DFT results

[PET-MAD-S 1.6 (machine-learned potential)] InAlZnS2Te2 in C2, monoclinic: lowest optical phonon at the zone centre (negative if imaginary) = 59.64 cm⁻¹
[PBEsol+SOC] Nb2Co3Al in P4/mmm: theoretical band gap = 0.00 eV
[HSE06] Ni2Mo3Ru3 in P4mm, tetragonal, at the lattice parameters of W3Mo3Ni2: elastic constant C33 = 310.2 GPa, elastic constant C44 = 119.7 GPa, Poisson's ratio (Hill average) = 0.263, longitudinal speed of sound in a polycrystal = 5.770 km/s, transverse speed of sound in a polycrystal = 3.274 km/s, elastic Debye temperature = 446.8 K
[PET-OMAD-S (machine-learned potential)] GaAlIn2Se4 in P1, triclinic, -0.8% (010) biaxial strain: volume = 25.5 Å³/atom
[MACE-MPA-0 (machine-learned potential)] PbSbAsO6 in P312, trigonal (remark: without LO-TO splitting): highest zone-center phonon = 656 cm-1
[HSE06] Pd5Cu4 in I4/mmm: theoretical band gap = 0.00 eV
[r2SCAN] Sr2LaMn2O7 in I4mm, spins alternating (110) planes: volume = 12.4 Å³/atom
[PBEsol] SnNiYLi in F-43m, cubic (remark: without LO-TO splitting): highest zone-center phonon = 373 cm-1
[PBEsol] GaAg2Zr in Fm-3m, cubic: density of states within about 0.2 eV of the Fermi level = 0.332 states/eV per atom, mean Fermi velocity = 7.054 10⁵ m/s
[rMS-RPBEl] YB in Cmcm, orthorhombic: density of states within about 0.2 eV of the Fermi level = 0.639 states/eV per atom, mean Fermi velocity = 4.119 10⁵ m/s
[r2SCAN] PbHSeBr in P6_3mc, hexagonal: density = 5.353 g/cm³, mean distance to the nearest neighbour = 2.173 Å, lattice constant a = 5.206 Å, lattice constant c = 9.701 Å, mean distance from the Pb site to its 13 nearest neighbours = 3.545 Å
[PBEsol+DMFT] SnFeNbLi in F-43m, cubic, -0.5% (001) biaxial strain: theoretical band gap = 0.60 eV
[PET-OMat-S (machine-learned potential)] CrNaTe2 in R-3m, rhombohedral (remark: doubtful: the cell is unstable against strain in DFT): elastic constant C11 = 46.80 GPa, elastic constant C12 = 13.50 GPa, elastic constant C13 = 18.39 GPa, elastic constant C33 = 93.66 GPa, elastic constant C44 = -8.97 GPa
[r2SCAN] velikite (SnHgCu2S4), P = 4 GPa (remark: doubtful: the gap is so narrow that the bands may be crossed or inverted): theoretical band gap = 0.09 eV [expt.: SnHgCu2S4 (I-42m) at ambient pressure: band gap 0.9 eV (powder, diffuse reflectance)]
[r2SCAN] Y2Ag5Si2 in P4/mmm, on the lattice of Y2Pd5Si2: mean distance to the nearest neighbour = 2.579 Å, mean distance from the Ag site to its first shell of neighbours = 2.733 Å
[PET-MAD-S 1.6 (machine-learned potential)] Ga2F3 in C2/m, monoclinic: shear modulus (Hill average) = 18.89 GPa, Young's modulus (Hill average) = 50.10 GPa, Poisson's ratio (Hill average) = 0.327, longitudinal speed of sound in a polycrystal = 4.007 km/s, transverse speed of sound in a polycrystal = 2.034 km/s, elastic Debye temperature = 279.7 K
[r2SCAN] Ga9Mn3Y in C2/m, monoclinic, under uniaxial strain of -1.5% in the [001] direction: density of states within about 0.4 eV of the Fermi level = 0.421 states/eV per atom, spin polarisation near the Fermi level = -24.18 %, largest spin moment on one atom = 3.198 μB
[PBEsol] V2ZnO4 in R3m, rhombohedral, FM: lattice constant a = 5.848 Å, lattice constant c = 14.82 Å, density = 5.250 g/cm³, mean distance to the nearest neighbour = 1.940 Å [expt.: V2ZnO4 (Fd-3m): density 5100 kg/m³]
[HSE06] Ru2Bi3ScO9 in C2/m, monoclinic, P = 20 GPa: density of states within about 0.4 eV of the Fermi level = 0.093 states/eV per atom, spin polarisation near the Fermi level = -73.22 %, largest spin moment on one atom = 0.692 μB
[MACE-MPA-0 (machine-learned potential)] SnSi4Ge5 in Imm2, orthorhombic: volume = 23.1 Å³/atom
[PET-MAD-S 1.6 (machine-learned potential)] TiNbMo14 in Cmmm: bulk modulus = 168 GPa
[HSE06] MgHg5S6 in R32, on the lattice of MgHg5Se6: theoretical band gap = 0.58 eV
[HSE12s] Mn3CrRe2 in R-3m, rhombohedral: density of states within about 0.2 eV of the Fermi level = 0.521 states/eV per atom
[r2SCAN] Ag5ZrLu4 in P4/mmm, tetragonal, shear strain of +3.6% between the [001] and [110] directions: mean distance to the nearest neighbour = 2.984 Å, shortest distance from Zr to its first shell of neighbours = 2.943 Å, longest distance from Zr to its first shell of neighbours = 3.063 Å